Compound; Space group; System; Method; Volume [Å³ per atom]; experimental value
MgNb2Si; I4/mcm; -; r2SCAN; 17; -
ScSiO3; P4_12_12, no. 92; -; r2SCAN; 11; -
NaSrAuHgAs2; Pmma, no. 51; -; r²SCAN+rVV10; 24; -
Ti2Se5; P1; -; r²SCAN+rVV10; 24; -
Th3IrO4H5; P4/mmm, no. 123; ISPIN = 1; r²SCAN+rVV10; 11; -
PbTiO2; Pca21; -; r²SCAN+U+rVV10; 16; -
Ag3AlP2 (silver aluminum phosphide); Cmce, no. 64; -; r²SCAN+rVV10; 18; -
MgSiO3; Cmme; -; r2SCAN; 14; MgSiO3 (Pbca): volume = 10.43 Å³/atom (diffraction)